Compound	Symmetry	Case	Method	Remark	Result	expt.
GaAl4Sb5	Imm2	-	r2SCAN+D4	-	volume 29.0 Å³/atom	-
tetragonal In2CuAuS4	I-4	-	PET-OMAD-S (machine-learned potential)	-	volume 22.2 Å³/atom	-
orthorhombic MoCr2V2	Amm2	-	RPA@r2SCAN	-	energy of mixing from V2Cr3 and V2Mo3 in the I4/mmm structure 11.42 meV/atom	-
tetragonal ZnPdLa2As2O2	P-4m2	(110)-plane biaxial strain: +2.4%, cell clamped out of plane	MACE-MPA-0 (machine-learned potential)	-	energy relative to the unstrained cell 11.61 meV/atom; mean in-plane stress, positive in tension 3.932 GPa	-
trigonal Sn2In7	P-31m	-	HSE06	-	volume 26.8 Å³/atom	-
H	Pa-3	at 4 GPa	PBEsol+D3	-	calculated band gap 7.12 eV	H2 (P63/mmc) at ambient pressure: band gap 14.5 eV (vacuum-ultraviolet absorption)
SrGeV2O8	C2/m	-	r2SCAN	-	lattice constant a 8.369 Å; lattice constant b 5.515 Å; lattice constant c 7.156 Å; density 3.928 g/cm³; mean distance to the nearest neighbour 1.784 Å; β of the conventional cell 92.83 °	-
orthorhombic Al3InN4	Amm2	(001) biaxial strain, ε = +3%	PET-OMAD-S (machine-learned potential)	-	volume 11.9 Å³/atom	-
trigonal WAlInO6	P-31c	(0001) biaxial strain, ε = +3%	MACE-MPA-0 (machine-learned potential)	-	energy relative to the unstrained cell 20.78 meV/atom; mean in-plane stress, positive in tension 9.347 GPa	-
trigonal AlIn5N5As	P3m1	-	PET-OMAD-S (machine-learned potential)	-	elastic constant C44 17.52 GPa; Poisson's ratio (Hill average) 0.388; Vickers hardness (empirical estimate) 4.139 GPa; longitudinal speed of sound in a polycrystal 4.853 km/s; transverse speed of sound in a polycrystal 2.076 km/s; elastic Debye temperature 275.9 K	-
Ca2Rh3Co2B4	Fmmm	-	HSE06	-	calculated band gap 0.00 eV	-
Na2CdZnP2	P-6m2	-	HSE06	-	calculated band gap 1.05 eV	-
Ti2PtPd	Cmmm	-	PBEsol	-	lowest optical phonon at the zone centre (negative if imaginary) 102.7 cm⁻¹; electron-phonon coupling constant λ 0.503; electrons' mean free path at 300 K 4.230 nm	-
tetragonal Al5As4Sb	I-4	uniaxial [001] strain of +1.6%, laterally clamped	GFN1-xTB (tight binding)	-	energy relative to the unstrained cell 1.595 meV/atom; uniaxial stress, positive in tension 1.411 GPa	-
orthorhombic ZnMg3O4	Cmmm	(001) biaxial strain, ε = +2%	r2SCAN	-	mean lattice thermal conductivity at 300 K 14.83 W/(m K); mean lattice thermal conductivity at 300 K with a single isotope of each element 15.29 W/(m K)	-
GeS2	I-42d	+1.5% biaxial strain in the (001) plane	r2SCAN	without LO-TO splitting	top optical phonon 404 cm-1	-
tetragonal Mo3TaHf2	P4mm	-	PBEsol	-	density 13.18 g/cm³; mean distance to the nearest neighbour 2.746 Å; lattice constant a 3.221 Å; lattice constant c 10.03 Å; mean distance from the Hf site to its 14 nearest neighbours 3.038 Å	-
tetragonal PbO	I4/m	-	HISS	-	calculated smallest direct gap 2.991 eV	PbO (P4/nmm): smallest direct gap 2.84 eV (300 K, optical absorption)
tetragonal InWTi2	P4/mmm	+3% uniaxial deformation along [110]	PET-OMat-S (machine-learned potential)	-	lowest optical phonon at the zone centre (negative if imaginary) 108.3 cm⁻¹	-
tetragonal CaNa2SbH	P4/mmm	-	PET-MAD-S 1.6 (machine-learned potential)	-	volume 21.4 Å³/atom	-
tetragonal BiSn3In2Au4Sb2	I-42m	-	r2SCAN	-	density 9.812 g/cm³; mean distance to the nearest neighbour 2.888 Å; lattice constant a 6.747 Å; lattice constant c 13.58 Å; mean distance from Sn to its 4 nearest neighbours 2.888 Å; mean distance from Bi to its 4 nearest neighbours 3.054 Å	-
monoclinic TiZrN2O	C2/m	-	r2SCAN+rVV10	doubtful	mean electron mass 0.97 m_e	-
Ag2TeCl6	R-3	-	r2SCAN+D3(BJ)	-	lattice constant a 6.774 Å; lattice constant c 17.13 Å; density 4.069 g/cm³; mean distance to the nearest neighbour 2.587 Å	-
tetragonal Pd2RuCoSi2	P-4m2	-	PET-OMat-S (machine-learned potential)	-	volume 13.8 Å³/atom	-
orthorhombic AuK2Br2Cl2	Cmmm	(001) biaxial strain, ε = -1%	r2SCAN	-	lowest optical phonon at the zone centre (negative if imaginary) 48.51 cm⁻¹	-
MgCd2STe2	P3m1	-	PBEsol	-	density 4.907 g/cm³; mean distance to the nearest neighbour 2.659 Å; lattice constant a 4.402 Å; lattice constant c 10.82 Å; mean distance from the Mg site to its 4 nearest neighbours 2.643 Å	-
Sn3Pb3Si2	P3m1	+1% biaxial strain in the (0001) plane	SCAN	-	density of states within about 0.2 eV of the Fermi level 0.188 states/eV per atom	-
BaSrF2	R-3m	-	PBEsol	-	elastic constant C44 16.68 GPa; Poisson's ratio (Hill average) 0.312; longitudinal speed of sound in a polycrystal 3.855 km/s; transverse speed of sound in a polycrystal 2.015 km/s; elastic Debye temperature 221.8 K	-
monoclinic CdZn5MgTe7	Cm	-	HSE06	-	calculated band gap 2.15 eV	-
orthorhombic Cd3MgSe2Te2	Amm2	-	r2SCAN	-	energy of formation -0.80 eV/atom	-
tetragonal SnGe6Si	I-4	-	PBEsol	-	lowest optical phonon at the zone centre (negative if imaginary) 67.13 cm⁻¹	-
SiGe7	P-4m2	-1% uniaxial strain along [110]	GFN1-xTB (tight binding)	doubtful: the gap is so narrow that the bands may be crossed or inverted	calculated smallest direct gap 0.032 eV	-